Crystal	Space group	System	observed	Method	Volume [Å3/atom]
TlPb7Te8	Fm-3m	-	-	r2SCAN+rVV10	33.9
NaSbO<sub>3</sub>·H<sub>2</sub>O	C2/m	-	-	r2SCAN+rVV10	10.9
Ni<sub>3</sub>GeV<sub>4</sub>O<sub>16</sub>	C2/m	-	-	r2SCAN+U	11.3
LiZnTlGeP<sub>4</sub>	I-4	-	-	r2SCAN	23.1
Sc<sub>2</sub>InN	P6<sub>3</sub>/mmc	-	-	PBEsol	16.7
Na2Mn2Si2O7	P21/c	-	volume 12.86 Å³/atom (diffraction)	r2SCAN+U	12.8
Li<sub>2</sub>MoO<sub>4</sub>	I-42d	-	Li2MoO4 (R-3): volume 13.49 Å³/atom (150 K, diffraction)	r2SCAN	12.4
MgZnSi2N4	Pc	-	-	r2SCAN	10.4
HfTiCN	R-3m	-	-	PBEsol	10.8
ThMo<sub>2</sub>O<sub>8</sub>	I4/m	-	ThMo2O8 (Pbca): volume 16.53 Å³/atom (diffraction)	r2SCAN	18.5
HfVN<sub>2</sub>	I4<sub>1</sub>/amd	-	-	r2SCAN	10.7
VS	P2/m	-	VS (P63/mmc): volume 14.21 Å³/atom (diffraction)	r2SCAN	18.5
Na<sub>2</sub>Ba<sub>2</sub>O<sub>3</sub>	R-3m	-	-	r2SCAN+rVV10	17.9
NaHf<sub>2</sub>Ta<sub>2</sub>Al<sub>13</sub>Si	P4/nmm	-	-	r2SCAN	16.8
Tb4Y12As15Te	Im-3m	-	-	r2SCAN+rVV10	24.8
Mg<sub>12</sub>Hg<sub>3</sub>SnTe<sub>16</sub>	P-4m2	spin-unpolarized	-	HSEsol	33.9